Simulation summary

[GGA-PBEsol] Cd (space group I4/mmm, no. 139): density of states within about 0.2 eV of the Fermi level = 0.297 states/eV per atom, mean Fermi velocity = 14.47 10⁵ m/s, elastic constant C11 = 56.18 GPa, elastic constant C12 = 56.75 GPa, elastic constant C13 = 44.54 GPa, elastic constant C33 = 144.0 GPa
[GGA-PBE] HfTaSi₄ (space group Amm2, no. 38), cell parameters taken from TiTaSi₄: density of states within about 0.2 eV of the Fermi level = 0.408 states/eV per atom
[GGA-PBE] FeCoCu (space group P3m1): density of states within about 0.2 eV of the Fermi level = 1.051 states/eV per atom, mean Fermi velocity = 2.690 10⁵ m/s, spin polarisation near the Fermi level = -38.30 %, largest spin moment on one atom = 2.041 μB
[LAK] PdAg₅Sn₂ (space group Pmm2, no. 25), under biaxial strain of +3% in the (100) plane (remark: doubtful): density of states within about 0.2 eV of the Fermi level = 0.269 states/eV per atom
[GGA-PBEsol] BiFeO3 (space group R3m), at 16 GPa: density of states within about 0.2 eV of the Fermi level = 0.542 states/eV per atom, spin polarisation near the Fermi level = -69.69 %, largest spin moment on one atom = 2.306 μB [experiment: BiFeO3 (rhombohedrally distorted perovskite, R3c) at ambient pressure: ordered moment = 4.11 μB (single crystal, for Fe)]
[BLYP] SrMn2As2 (space group P-3m1), -0.8% biaxial strain in the (0001) plane (remark: doubtful): density of states within about 0.2 eV of the Fermi level = 0.191 states/eV per atom
[LDA] TiW₆ (space group Fmmm, no. 69): density of states within about 0.2 eV of the Fermi level = 0.630 states/eV per atom
[LDA] ZrNiAuIn (space group P4mm, no. 99): density of states within about 0.2 eV of the Fermi level = 0.444 states/eV per atom, mean Fermi velocity = 5.386 10⁵ m/s
[LDA] CoIrNiSi₆ (space group P3m1, no. 156): density of states within about 0.2 eV of the Fermi level = 0.239 states/eV per atom
[WC] FePdCo2 (space group I4/mmm), +1.2% biaxial strain in the (001) plane: density of states within about 0.2 eV of the Fermi level = 1.032 states/eV per atom, mean Fermi velocity = 3.120 10⁵ m/s, spin polarisation near the Fermi level = -70.95 %, largest spin moment on one atom = 2.797 μB
[r²SCAN] Fe₄Co₃Ni (space group I4/mmm, no. 139): density of states within about 0.2 eV of the Fermi level = 0.814 states/eV per atom, spin polarisation near the Fermi level = -66.84 %, largest spin moment on one atom = 3.107 μB
[RPBE] Hf4Mo2BN (space group P-3m1): density of states within about 0.2 eV of the Fermi level = 0.951 states/eV per atom